Simulation summary

| Crystal | Symmetry | Case | Functional | Volume [Å³/atom] | measured |
|---|---|---|---|---|---|
| GeSi₂N₄ | Pm, No. 6 | uniaxial strain ε = +0.8% along [100] | GGA-PBEsol | 11.1 | - |
| Sb₂Te₃ | R3̄m, No. 166 | - | CHGNet 0.3.0+D3(BJ) (machine-learned potential) | 31.6 | volume = 31.97 Å³/atom (302 K, diffraction) |
| In₄AlSb₅ | R3m, No. 160 | - | GGA-PBE | 35.2 | - |
| 10H-ZnS | - | biaxially strained by +0.8% in the (101̄0) plane | PET-MAD-S 1.6 (machine-learned potential) | 19.8 | unstrained ZnS (10-layer polytype, P63mc): volume = 19.76 Å³/atom (diffraction) |
| AlScInN₃ | C2/c, No. 15 | C2 ordering, 71% unlike pairs | GGA-PBEsol | 10.8 | - |
| WS₂ | P6₃/mmc, No. 194 | - | LDA | 17.2 | volume = 17.68 Å³/atom (diffraction) |
| gamma-Ge₃N₄ | - | - | GGA-PBE | 10.3 | - |
| NbVO₄ | Cmmm, No. 65 | uniaxial strain ε = +2.25% along [001] | MACE-MPA-0 (machine-learned potential) | 11.7 | - |
| InSc₃O₆ | Cm, No. 8 | - | GGA-PBEsol | 12.2 | - |
| TaNbP₂ | P6̄m2, No. 187 | under an applied pressure of 8 GPa | r²SCAN | 15.3 | - |
| Ga3B2N5 | I-4m2 | - | r²SCAN | 9.0 | - |
| Cu2Sb-type Mn₂Sb | - | biaxially strained by -2.4% in the (001) plane | SevenNet-l3i5 (machine-learned potential) | 15.9 | unstrained Mn2Sb (P4/nmm): volume = 18.17 Å³/atom (diffraction) |